Simulation summary

Compound & Space group & Case & Functional & Remark & Result & experimental value \\
\hline
NdGa$_3$ intermetallic & Pm-3m, no. 221 & (001) plane strained biaxially by -0.8% & PBEsol & - & mean density of states in a window of roughly ±0.4 eV centred on E$_F$ 1.605 states/eV per atom; strain-induced change in total energy 1.143 meV per atom; mean in-plane stress (negative in compression) -1.289 GPa & - \\
WFe2B4 & Immm & - & PBE & doubtful: it includes the strain energy of another functional's geometry & formation energy per atom -0.3 eV atom⁻¹ & - \\
open-framework Si (Si24) & Cmcm & -1.5% biaxial strain in the (100) plane & PBEsol & - & conduction-band effective mass 0.28 m_e & unstrained Si (phase not stated): electron mass 0.19 m_e (smallest effective mass) \\
SrFBr & P4/nmm, no. 129 & constrained to the SrFCl lattice & rev-vdW-DF2 & - & conduction-band effective mass 0.48 m_e & - \\
FeCo$_5$ intermetallic & Cm, no. 8 & under +1.8% shear between [001] and [010] & PBEsol & - & average nearest-neighbor distance 2.424 Å; shortest Fe–X distance (X in the first shell) 2.438 Å; maximum first-shell Fe–neighbour separation r$_{max}$ 2.497 Å & - \\
Mg$_2$SiSe$_6$S & - & sheet & PBE & - & hole effective mass (harmonic mean over directions) 0.577 m_e & - \\
ordered In$_{0.5}$Al$_{1.5}$O$_3$ & R-3, no. 148 & R3 site ordering, fraction of unlike pairs = 12% & PBE & - & conduction-band effective mass 0.39 m_e & - \\
Ca$_3$Co$_3$Cu$_5$Sn$_4$ intermetallic & Cc, no. 9 & - & PBE & - & formation energy per atom -0.2 eV atom⁻¹ & - \\
Ba2BiTaO6 & R-3 & - & PBEsol & - & calculated minimum direct energy gap 2.577 eV & Ba2BiTaO6 (R-3): band gap 3.2 eV (film, 40 nm, optical absorption) \\
Ga$_2$NAs & P3m1, no. 156 & - & revPBE & - & cell volume per atom 18 A^3/atom & - \\
mercury manganese sulfide HgMnS$_2$ & Cm, no. 8 & - & r2SCAN0 & - & calculated bandgap energy 2.7 eV & - \\
ordered Si$_{0.625}$Ge$_{0.375}$ & P-43m, no. 215 & under 1.5 GPa & PBE+D2 & - & calculated bandgap energy 0.4 eV & - \\
TaSi$_3$C$_4$ & Cm, no. 8 & - & AM05 & - & mean density of states in a window of roughly ±0.2 eV centred on E$_F$ 0.220 states/eV per atom & - \\
ordered AgGaSe$_{1.5}$Te$_{0.5}$ & P3m1, no. 156 & - & PBE+D3(BJ) & - & calculated density 6.430 g/cm³; average nearest-neighbor distance 2.618 Å; unit-cell edge length a 3.765 Å; cell parameter along the c axis 15.14 Å; mean distance between the silver site and the 4 closest atoms 2.676 Å & - \\
tantalum hafnium carbide TaHfC$_2$ & P4/mmm, no. 123 & - & LDA & - & cell volume per atom 11 A^3/atom & - \\
zirconium niobium boride ZrNbB$_4$ & P6/mmm, no. 191 & constrained to the TiNbB$_4$ lattice & r²SCAN & - & elastic stiffness coefficient c$_{33}$ 633.8 GPa; elastic stiffness coefficient c$_{44}$ 343.9 GPa; Poisson's ratio (Hill) 0.194; isotropic aggregate V$_P$ 10.44 km/s; polycrystalline transverse sound velocity 6.435 km/s; Debye temperature from elastic constants 1021 K & - \\
ordered In$_{0.5}$GaAl$_{0.5}$O$_3$ & R3, no. 146 & - & PBE & - & formation energy per atom -2.0 eV atom⁻¹ & - \\
ordered Zr$_2$Al$_{0.5}$In$_{0.5}$N & P-6m2, no. 187 & - & LDA & - & cell volume per atom 16 A^3/atom & - \\
Sn$_6$SSe$_5$ & P2/m, no. 10 & - & SevenNet-l3i5 (machine-learned potential) & - & incompressibility 50 GPa & - \\
trigonal selenium & - & - & PBE+D3(BJ) & doubtful: it relaxed to a cell whose proportions differ from the given one's by over 8% & ΔE relative to P3221 -0.01 meV per atom & - \\
AuGaNBr & R3m, no. 160 & - & r²SCAN & - & cell volume per atom 18 A^3/atom & - \\
CuAu-ordered Al$_{0.5}$Ga$_{0.5}$N & P-4m2, no. 115 & - & PET-OMat-S (machine-learned potential) & - & incompressibility 180 GPa & - \\
lanthanum niobium sulfide LaNbS$_4$ & Cm, no. 8 & - & PBE & doubtful & mean density of states in a window of roughly ±0.2 eV centred on E$_F$ 0.289 states/eV per atom & - \\
La$_4$N$_3$F$_3$ & P2/m, no. 10 & (001) plane strained biaxially by -3% & r²SCAN & - & conduction-band effective mass 0.68 m_e & - \\
Cu$_4$Ag$_2$GaSn intermetallic & Amm2, no. 38 & - & MACE-MPA-0 (machine-learned potential) & - & cell volume per atom 15 A^3/atom & - \\
Sn$_2$Co intermetallic & I4/mcm, no. 140 & - & PBEsol & - & formation energy per atom -0.1 eV atom⁻¹ & - \\
Zr3N2O3 & Cmcm & -1% uniaxial strain along [001] & PBE0@PBE & - & calculated minimum direct energy gap 5.259 eV & - \\
CdS (cadmium sulfide) & P6$_3$mc, no. 186 & - & PBEsol & - & calculated density 4.874 g/cm³; average nearest-neighbor distance 2.518 Å; unit-cell edge length a 4.116 Å; cell parameter along the c axis 13.42 Å; mean distance between the cadmium site and the 4 closest atoms 2.519 Å & CdS (wurtzite, zincblende): density 4.82 g/cm³ (300 K) \\
Hf$_2$N$_2$O & Cmc2$_1$, no. 36 & - & PBE & - & cell volume per atom 20 A^3/atom & - \\
LaO$_{6}$RuSr$_{2}$ & R$\bar{3}$ & - & MACE-MPA-0 (machine-learned potential) & not the ground state; without LO-TO splitting & highest-frequency Γ mode without LO–TO splitting 691 cm-1 & - \\
HgSiBi$_2$ & P3m1, no. 156 & - & PBEsol & - & mean density of states in a window of roughly ±0.2 eV centred on E$_F$ 0.514 states/eV per atom; average Fermi velocity 4.558 10⁵ m/s & - \\
ScRuCd2 & Fm-3m & on the lattice of ScRuGa2 & PBEsol & - & calculated bandgap energy 0.0 eV & - \\